First-principles data

Formula & Symmetry & Case & Functional & Remark & Result & experiment \\
\hline
double perovskite CoFeLa₂O₆ & R3̄ & substitutional Pb impurity at the Co site, 1 out of 4 & DFT-r2SCAN & - & theoretical largest gap near EF 0.585 eV; theoretical HOMO-LUMO energy gap ΔEHL 0.000 eV & - \\
WMnCa₂N₄ & Pmn2₁ & - & DFT-HSE06 & - & theoretical largest gap near EF 2.722 eV; theoretical HOMO-LUMO energy gap ΔEHL 2.722 eV; largest local magnetic moment (spin contribution) 4.176 μ_B & - \\
CdPbNa₂Cl₆ & R3 & neutral missing Cl atom (site 1 of 2), 30-site supercell & DFT-PBEsol & - & theoretical largest gap near EF 2.307 eV; theoretical HOMO-LUMO energy gap ΔEHL 0.082 eV & - \\
ordered In₀.₂Al₀.₈N & Imm2 & neutral missing In atom, 50-site supercell & DD-r2SCANH & doubtful & theoretical largest gap near EF 2.144 eV & In0.2Al0.8N (alloy, P63mc): band gap 4.24 eV (film, along c, 300 K, spectroscopic ellipsometry) \\
MnZn3Te4 & P-42m & - & HISS & - & theoretical largest gap near EF 2.642 eV; theoretical HOMO-LUMO energy gap ΔEHL 2.642 eV; largest local magnetic moment (spin contribution) 4.659 μ_B & - \\
SiO₂ & P2₁2₁2₁ & substitutional Se impurity at the Si site (site 2 of 2), 1 out of 8 & r2SCANh & - & theoretical largest gap near EF 5.230 eV; theoretical HOMO-LUMO energy gap ΔEHL 5.230 eV & undoped SiO2 (hexagonal, P3121): band gap 8.9 eV (direct) \\
KHClI & Pm & - & DFT (LDA) & - & theoretical largest gap near EF 3.904 eV; theoretical HOMO-LUMO energy gap ΔEHL 3.904 eV & - \\
Sn₆SiGe₇ & R3m & substitutional Pb impurity at the Sn site (site 3 of 6), 5.56% Pb-doped & PBE0+SOC & doubtful & theoretical largest gap near EF 0.355 eV; theoretical HOMO-LUMO energy gap ΔEHL 0.355 eV & - \\
Ga₂GeO₅ & Pnnm & substitutional vanadium impurity at the Ge site, 1 out of 4 & DFT-PBEsol & - & theoretical largest gap near EF 2.556 eV; theoretical HOMO-LUMO energy gap ΔEHL 0.000 eV & - \\
Mg2Si & Fm-3m & Zr substituting for Mg, 3.85% Zr & DFT-HSE06 & doubtful: the cells may be in different spin or electronic states, so their differences needn't come from the stated change & theoretical largest gap near EF 0.777 eV & undoped Mg2Si (antifluorite, Fm-3m): band gap 0.77 eV (0 K) \\
double perovskite MoMgBa₂O₆ & - & substitutional Ca impurity at the Mg site, 1 out of 4 & DFT-r2SCAN & - & theoretical largest gap near EF 2.458 eV; theoretical HOMO-LUMO energy gap ΔEHL 2.458 eV & undoped MoMgBa2O6 (Fm-3m): band gap 2.7 eV (powder, diffuse reflectance) \\
ferroelectric LiNbO3 & R3c & Ge substituting for Li, 1 in 8 & r2SCAN+rVV10 & - & theoretical largest gap near EF 1.795 eV; theoretical HOMO-LUMO energy gap ΔEHL 0.000 eV & undoped LiNbO3 (R3c): band gap 4.0 eV (approximate) \\